{"formula": "GaAl3Li4O8", "sg": "C2, monoclinic", "xc": "MACE-MPA-0 (machine-learned potential)", "volume per atom [Å³ per atom]": 11}
{"formula": "Ni3Fe4Pd2Co3", "sg": "P321", "xc": "PET-OMat-S (machine-learned potential)", "volume per atom [Å³ per atom]": 11}
{"formula": "rocksalt lanthanum monotelluride", "sg": "Fm-3m, cubic", "xc": "SevenNet-l3i5 (machine-learned potential)", "volume per atom [Å³ per atom]": 34, "experimental value": "volume = 33.22 Å³/atom (diffraction)"}
{"formula": "BaTiO3", "sg": "Amm2", "xc": "SevenNet-l3i5 (machine-learned potential)", "volume per atom [Å³ per atom]": 14, "experimental value": "volume = 12.85 Å³/atom (diffraction)"}